HSEsol predicts that MoVO₅ (#85) has a volume of 13.5 Å³/atom. As measured, it has a volume of 13.30 Å³/atom (diffraction). B3LYP predicts that Pt₃Tm (#221) has a volume of 17.6 Å³/atom. Experiment gives Pt3Tm (Pm-3m) a volume of 16.48 Å³/atom (diffraction).